Calculated properties

According to DFT (PBEsol), LiMgPdSn-type MnFeCoSi has a Voigt–Reuss–Hill shear modulus of 119.0 GPa, a Young's modulus (Voigt–Reuss–Hill average) of 309.2 GPa, a C11 of 347.8 GPa, a C12 of 211.0 GPa, a C44 of 172.3 GPa and a highest spin moment of any atom of 2.560 Bohr magnetons. In the lab, MnFeCoSi (F-43m) shows an ordered moment of 2.22 μB (polycrystal, for Mn, 295 K, XMCD sum rules).
According to DFT (r2SCAN), Rb2Na2HfS4 (rubidium sodium hafnium sulfide) in C222 has an electron effective mass m* of 0.53 m0.
According to SG4, the Ba-Cu compound Ba4Cu in Pm-3m has a theoretical energy gap of 0.0 eV.
According to DFT (r2SCAN), Ac1 In1 Li2 S1 Se3 in Cm has an atomic volume of 25 Å^3/atom.